First-principles data

Q: What does DFT (PBE) give for C$_3$FeNb$_4$ (space group P6$_3$/mmc)?
A: The magnetic moment per atom is 0.23 μB per atom.

Task: estimate the DFT (LDA) result for BFeNi (space group Ima2) (+2.4% uniaxial strain along [010], other dimensions held).
Answer: magnetic moment per atom 0.80 μB per atom

Q: What does PBE+U give for CoP2O4 (space group P42/mbc)?
A: The magnetic moment per atom is 0.00 μB per atom.

Task: estimate the DFT (PBEsol) result for CdMnSe$_2$ (space group Pm).
Answer: magnetic moment per atom 0.00 μB per atom

Q: What does PBE+D3(BJ) give for MnZnAsCl (space group Cm)?
A: The magnetic moment per atom is 0.00 μB per atom.

Task: estimate the DFT (r2SCAN) result for L12 Ni$_3$Si (on the lattice of PtNi3).
Answer: magnetic moment per atom 0.04 μB per atom

Q: What does WC give for B$_2$CoFe (space group Amm2) (+2% uniaxial strain along [100])?
A: The magnetic moment per atom is 0.17 μB per atom.

Q: What does mBJ give for BaMnO3 (space group R3m) (+4.5% biaxial strain in the (0001) plane)?
A: The magnetic moment per atom is 0.20 μB per atom.

Q: What does DFT (LDA) give for CrFe$_3$Ge$_8$ (space group C222)?
A: The magnetic moment per atom is 0.29 μB per atom.

Q: What does TASK give for CrKS$_2$ (space group R$\bar{3}$m)?
A: The magnetic moment per atom is 0.75 μB per atom.

Task: estimate the PBE+U result for CCa$_5$Mn$_4$O$_{13}$ (space group Pm).
Answer: magnetic moment per atom 0.70 μB per atom

Q: What does DFT (r2SCAN) give for YFe4Co3O12 (space group Im-3)?
A: The magnetic moment per atom is 0.20 μB per atom.

Q: What does PBE+D3(BJ) give for PtTe$_4$Ti (space group P2/m) (at 2 GPa)?
A: The magnetic moment per atom is 0.03 μB per atom.

Task: estimate the r2SCAN+rVV10 result for PtSe$_2$Te$_2$Ti (space group P$\bar{3}$m1) (at 4 GPa).
Answer: magnetic moment per atom 0.06 μB per atom

Q: What does BLYP give for PtFe (space group P4/mmm)?
A: The magnetic moment per atom is 1.46 μB per atom.
Experimentally, Fe0.5Pt0.5 (alloy, Fm-3m) has a saturation moment per atom of 1.48 μB (4.2 K, magnetization).

Q: What does DFT (PBE) give for FeO$_3$Sc (space group R32) (on the lattice of FeAlO3)?
A: The magnetic moment per atom is 0.20 μB per atom.